As measured, CN (Pbca) has a refractive index of 1.462 (film, at 670 nm, 100 K, two-laser interferometry).
Task: estimate the HSE06+BSE result for orthorhombic CN [Pnnm, #58] (+0.5% axial strain in the [010] direction).
Answer: refractive index at 589 nm with excitons 2.280

Task: estimate the HSE06+BSE result for tetragonal Al$_2$BGaN$_4$ [I$\bar{4}$, #82] (under biaxial strain of -1% in the (001) plane).
Answer: refractive index at 589 nm with excitons 2.285